Sm3ReO8 (P21/c): calculated and measured properties

### Volume
| source | value | notes |
|---|---|---|
| measured | 12.89 Å³/atom | diffraction |
| r²SCAN | 12.8 Å³/atom | calculated |